Computed values

Mg₂CdZn₂Se₅ (space group Imm2), (100) face, 4.1 Å film by HSE06 => calculated smallest direct gap 3.497 eV
TlCdInBr₆, film, in (112̄0) orientation,, about 10 Å thick, with Cl for the outermost Br by HISS+SOC => calculated smallest direct gap 4.377 eV
Mg₂CdSe₃ (space group Cc), (010) face, 19.0 Å film by N12-SX => calculated smallest direct gap 3.132 eV
Cd₄HgS₂Se₃ (space group R3m), (112̄0) face, 4.2 Å film by HSE12 => calculated smallest direct gap 2.937 eV
MgSn₄Te₅ (space group R3̄m), (112̄0) face, 4.4 Å film by r2SCAN => calculated smallest direct gap 1.540 eV
Ba2BiNbO6 (space group C2/m), (010) surface, 6.0 Å film by HISS => calculated smallest direct gap 4.828 eV [measured: Ba2BiNbO6 (double perovskite, R-3): smallest direct gap = 3.24 eV (film, UV-vis transmission and reflection)]
ZrSnO₄ (space group C2/c), (110) face, 9.2 Å film by PBEsol => calculated smallest direct gap 2.703 eV
CaZnAs (space group C2/m) by r2SCAN => calculated smallest direct gap 1.043 eV
HgZn₄SeTe₄ (space group Cm), (010) face, 8.6 Å film by PBEsol => calculated smallest direct gap 1.532 eV
La₂WN₄ (space group Fddd), (010) face, 13.3 Å film by rev-vdW-DF2 => calculated smallest direct gap 1.112 eV
BeTlCl₃ (space group C2/m) by r2SCAN => calculated smallest direct gap 4.598 eV
MgTiO₃ (space group P1̄), (100) face, 5.0 Å film by HISS => calculated smallest direct gap 6.005 eV [measured: bulk MgTiO3 (R-3): band gap = 3.7 eV (298 K)]